Simulation summary

| formula | space group | functional | calculated bandgap energy [eV] | measured |
|---|---|---|---|---|
| GdMgCuAs2 | P3m1 | HSE | 0.80 | - |
| Na3LiPb3O8 | R-3m | HSE | 2.15 | - |
| Ag1 Br6 Na2 Tl1 | R3 | HSE | 1.34 | - |
| PbCo2F8 | I-42m | HSE | 2.96 | - |
| Rb2 S2 Te1 | Cmc2_1 | HSE | 1.94 | - |
| LiInTeS4 | Imma | HSE | 1.30 | - |
| Br1 Cl6 Rb2 V1 | C2 | HSE | 2.48 | - |
| Al1 F6 Sc1 | Fm-3m | HSE | 9.22 | - |
| Br5 Cd1 Cs1 Sr1 | C2/c | HSE | 4.67 | - |
| Mg3 Pt2 Zr1 | Pmc2_1 | r²SCAN | 0.00 | - |
| Pb1 Sn1 Te2 | R-3m | HSE | 0.66 | - |
| Al2 S2 Se2 Zn1 | Pm | HSE | 3.00 | - |
| Li1 O12 P3 Ti2 | R-3c | HSE | 4.32 | - |
| Ag1 La1 O1 | P4/nmm | HSE | 0.00 | - |
| Cu3 Sb1 Se3 | Pnma | HSE | 1.32 | band gap = 0.95 eV (powder, 295 K, optical absorption edge) |
| Ni6 Pd1 Pt2 | P4_2/mnm | HSE | 0.00 | - |